Simulation summary

When GeMnO3 (R3c) is calculated with rigid-ion Morse (force field) (remark: doubtful), the B_0 is 211 GPa. We ran DFT-LDA on LaN5Y4 (R-3m) (remark: doubtful: it includes the strain energy of another functional's geometry) and found that its enthalpy of formation is -1.99 eV/atom. We ran DFT-LDA on ordered AlP0.5Sb0.375As0.125 (R3m) (under biaxial strain of -1.5% in the (0001) plane) (remark: doubtful: it includes the strain energy of another functional's geometry) and found that its E_strain is -0.329 meV atom⁻¹. When Al5InP6 (Cm) is calculated with GFN1-xTB (tight binding), the lowest q = 0 optical phonon frequency ν_opt (minus sign if imaginary) is 52.65 cm-1. When BN (Fmm2) (-1% uniaxial strain parallel to [010]) is calculated with rev-vdW-DF2 (remark: without LO-TO splitting), the highest optical phonon frequency at Γ is 1342 cm-1. Measurements on unstrained BN (hexagonal, P63/mmc) find a highest zone-centre phonon of 1370 cm⁻¹ (Lorentz oscillator parameters from literature infrared data). When thortveitite-type As2Mg2O7 is calculated with DFT (PBE), the enthalpy of formation is -1.79 eV/atom. We ran DFT (r2SCAN) on ReW (Cmmm) (under biaxial strain of -2% in the (100) plane) and found that its density of states within about 0.2 eV of the Fermi energy is 0.738 states/eV per atom, its average band velocity magnitude at E_F is 7.695 10⁵ m/s, its E_strain is 20.06 meV atom⁻¹ and its average in-plane stress (tensile positive) is -10.54 GPa. When Al4CuRu (I422) (-0.5% uniaxial strain parallel to [110]) is calculated with PW91, the density of states within about 0.2 eV of the Fermi energy is 0.513 states/eV per atom. When 1T-RhTe2 (P-3m1) (under biaxial strain of -1.2% in the (0001) plane) is calculated with DFT (PBE), the density of states within about 0.2 eV of the Fermi energy is 0.517 states/eV per atom, the average band velocity magnitude at E_F is 6.575 10⁵ m/s, the E_strain is 2.653 meV atom⁻¹ and the average in-plane stress (tensile positive) is -1.520 GPa. When rhombohedral MoS2 is calculated with SevenNet-l3i5+D3(BJ) (machine-learned potential), the mean atomic volume is 17.3 Å³/atom. In experiments on it, the volume is 17.68 Å³/atom (diffraction). We ran HSE06@PBE on wurtzite MgO (P6_3mc) and found that its computed E_g is 5.07 eV. Measurements on MgO (rock salt, Fm-3m) find a band gap of 7.83 eV. We ran DFT (r2SCAN) on B2 TiPd (Pm-3m) and found that its density of states within about 0.2 eV of the Fermi energy is 1.440 states/eV per atom and its average band velocity magnitude at E_F is 3.748 10⁵ m/s. When beta-SnS (Cmcm) is calculated with DFT-LDA (remark: doubtful), the computed minimum direct band gap is 0.855 eV. Experiment gives SnS (orthorhombic, Pnma) a smallest direct gap of 1.3 eV (bulk). When ordered In0.75Ga0.25P (I422) is calculated with DFT (PBEsol), the mean atomic volume is 19.3 Å³/atom. We ran DFT (PBE) on Sn2GeSi (R3m) (+3.6% biaxial strain in the (0001) plane) and found that its mean atomic volume is 30.6 Å³/atom. When AlIn2GaO6 (R3) (on the lattice of ScIn2GaO6) is calculated with DFT (PBE), the lowest q = 0 optical phonon frequency ν_opt (minus sign if imaginary) is 103.8 cm-1. When In2O6SiZn (P-6m2) is calculated with MACE-MPA-0 (machine-learned potential), the B_0 is 85 GPa. We ran SevenNet-0+D3(BJ) (machine-learned potential) on ordered Hf0.5Ti0.5NCl (Pmm2) and found that its enthalpy of formation is -1.82 eV/atom. When rutile O2Ti is calculated with rSCAN, the computed minimum direct band gap is 2.200 eV. When it is measured, the smallest direct gap is 3.2 eV (rutile). When SbZn5 (R32) is calculated with DFT (PBE), the unit-cell parameter a is 4.490 Å, the cell parameter along the c axis is 20.49 Å, the ρ is 6.248 g cm⁻³ and the average distance from each atom to its closest neighbor is 2.670 Å. When LaLiO6TiZr (P2/m) is calculated with DFT (PBE), the average distance from the Li site to its 8 nearest neighbors is 2.684 Å. When ordered Ga1.5Al0.5NAs (Cmm2) (under biaxial strain of -2% in the (001) plane) is calculated with PBE+D3, the mean atomic volume is 16.3 Å³/atom. We ran PET-MAD-S 1.6 (machine-learned potential) on TiZr (Pmmn) and found that its enthalpy of formation is 0.08 eV/atom. When BiGe2Sb3Te8 (R3m) (under biaxial strain of +1% in the (0001) plane) is calculated with DFT (PBE), the ε_zz (z normal to the (0001) plane) is -1.103 %.